Simulation summary

zinc-blende InP [F-43m]
functional: DFT-r2SCAN
volume: 25.8 Å³/atom
measured: volume = 25.27 Å³/atom (diffraction)

MgCu2SiTe2S2 [Pmn21]
functional: DFT-HSE06
mean distance from Te to its 4 nearest neighbours: 2.616 Å